DFT results

magnesium indium sulfide (Imma, No. 74) by BEEF-vdW → cell parameter a 7.751 Å, cell length b 7.673 Å, unit-cell edge length c 10.851 Å
YBCO (Ba2YCu3O7) by BEEF-vdW → cell parameter a 3.837 Å, cell length b 3.960 Å, unit-cell edge length c 11.887 Å; vs observed: a = 3.812, b = 3.881, c = 11.63 Å (diffraction, on the paper's own axes)
CsOs2O6 (Fd-3m) by MS2 → cell parameter a 10.150 Å; vs observed: a = 10.148 Å (beta-pyrochlore, cubic, 300 K, powder XRD)
rutile tin dioxide (P42/mnm, No. 136) by hybrid DFT (HSE06) → cell parameter a 4.755 Å, unit-cell edge length c 3.189 Å; vs observed: a = 4.747, c = 3.191 Å (tetragonal)
Ba5(BO3)3F (Pnma) by r²SCANh → cell parameter a 7.624 Å, cell length b 14.817 Å, unit-cell edge length c 10.289 Å; vs observed: a = 7.608, b = 14.83, c = 10.287 Å (293 K, diffraction, on the paper's own axes)
CsCl-type ZrIr by r²SCANh → cell parameter a 3.292 Å; vs observed: a = 3.318 Å (B2)
sigma-Ta2Al (P42/mnm) by r²SCAN+D3 → cell parameter a 9.859 Å, unit-cell edge length c 5.164 Å; vs observed: a = 9.828, c = 5.232 Å (Nb2Al type)
ceria (CeO2) (Fm-3m, No. 225) by DFT (PBE) → cell parameter a 5.465 Å; vs observed: a = 5.412 Å (fluorite, powder, calcined at 900 °C, XRD)
pyrite-type PtSb2 (Pa-3) by BEEF-vdW → cell parameter a 6.613 Å; vs observed: a = 6.44 Å (pyrite type)
CsAg5Te3 (P42/mnm, No. 136) by r²SCAN+D4 → cell parameter a 14.679 Å, unit-cell edge length c 4.564 Å; vs observed: a = 14.672, c = 4.601 Å (diffraction)
RbBiGeS4 (P21/c) by r²SCANh → cell parameter a 6.655 Å, cell length b 6.933 Å, unit-cell edge length c 18.073 Å, beta 108.24 °
lithium perchlorate (Pnma, No. 62) by PBE+D3 → cell parameter a 8.686 Å, cell length b 6.826 Å, unit-cell edge length c 4.857 Å; vs observed: a = 8.645, b = 6.851, c = 4.825 Å (173 K, diffraction, on the paper's own axes)
tetragonal magnesium hydride by AM05 → cell parameter a 4.503 Å, unit-cell edge length c 3.016 Å; vs observed: a = 4.517, c = 3.021 Å (rutile, 298 K)
chalcopyrite copper iron sulfide by OFR2 → cell parameter a 5.210 Å, unit-cell edge length c 10.257 Å; vs observed: a = 5.28, c = 10.42 Å (chalcopyrite)
Ba2Cu3O4Cl2 (I4/mmm, No. 139) by vdW-DF2 → cell parameter a 5.668 Å, unit-cell edge length c 14.435 Å; vs observed: a = 5.514, c = 13.824 Å (polycrystal, 298 K, XRD Rietveld refinement)
orthorhombic lanthanum scandate (Pnma, No. 62) by r²SCAN+rVV10 → cell parameter a 5.776 Å, cell length b 8.072 Å, unit-cell edge length c 5.666 Å; vs observed: a = 5.794, b = 8.095, c = 5.678 Å (295 K, on the paper's own axes)
rutile ZnF2 (P42/mnm) by B3LYP → cell parameter a 4.772 Å, unit-cell edge length c 3.162 Å; vs observed: a = 4.715, c = 3.131 Å
L21 Pd2HfAl by MS2 → cell parameter a 6.353 Å; vs observed: a = 6.376 Å (L2_1 Heusler, polycrystal, powder XRD)
lithium borohydride (Pnma, No. 62) by DFT (PBE) → cell parameter a 7.289 Å, cell length b 4.390 Å, unit-cell edge length c 6.626 Å
columbite calcium metaniobate by PBE0 → cell parameter a 14.983 Å, cell length b 5.824 Å, unit-cell edge length c 5.199 Å; vs observed: a = 14.986, b = 5.748, c = 5.225 Å (powder, X-ray diffraction, on the paper's own axes)
pyrite-type rhodium diselenide by hybrid DFT (HSE06) → cell parameter a 6.027 Å; vs observed: a = 6.002 Å (pyrite)
beta-HfB2O5 by hybrid DFT (HSE06) → cell parameter a 4.386 Å, cell length b 6.895 Å, unit-cell edge length c 8.960 Å, beta 90.65 °; vs observed: a = 4.385, b = 6.906, c = 8.976 Å (X-ray diffraction, on the paper's own axes)
B2 MgAg (Pm-3m, No. 221) by rev-vdW-DF2 → cell parameter a 3.308 Å; vs observed: a = 3.302 Å (diffraction)
mercuric chloride (Pnma, No. 62) by RPBE (remark: it relaxed far from the starting structure) → cell parameter a 14.631 Å, cell length b 7.769 Å, unit-cell edge length c 5.133 Å; vs observed: a = 12.735, b = 5.963, c = 4.325 Å (diffraction, on the paper's own axes)
δ3-molybdenum mononitride by MS2 → cell parameter a 5.712 Å, unit-cell edge length c 5.631 Å; vs observed: a = 5.725, c = 5.608 Å (hexagonal, superstructure cell with doubled axes)
CsCl-type YAg by DFT (PBE) → cell parameter a 3.645 Å; vs observed: a = 3.62 Å (CsCl type, 298 K)
neodymium hexaboride (Pm-3m, No. 221) by r²SCAN+rVV10 → cell parameter a 4.123 Å; vs observed: a = 4.11 Å (CaB6 type (D21))
PbFe12O19 (P63/mmc) by PBE+U → cell parameter a 5.962 Å, unit-cell edge length c 23.331 Å; vs observed: a = 5.877, c = 23.02 Å (M-type hexagonal ferrite)
AuCu3-type LuPt3 by MS2 → cell parameter a 4.020 Å; vs observed: a = 4.027 Å (diffraction)
β-ruthenium tetraphosphide (P-1, No. 2) by BLYP → cell parameter a 4.841 Å, cell length b 7.335 Å, unit-cell edge length c 7.726 Å, lattice angle α 111.08 °, beta 90.36 °, interaxial angle gamma 100.59 °; vs observed: a = 4.713 Å (diffraction, on the paper's own axes)
L12 Mn3Ir by optB88-vdW → cell parameter a 3.679 Å; vs observed: a = 3.77 Å
RbH2PO4 (I-42d) by rVV10 → cell parameter a 7.569 Å, unit-cell edge length c 7.262 Å; vs observed: a = 7.606, c = 7.301 Å (KDP type, 298 K)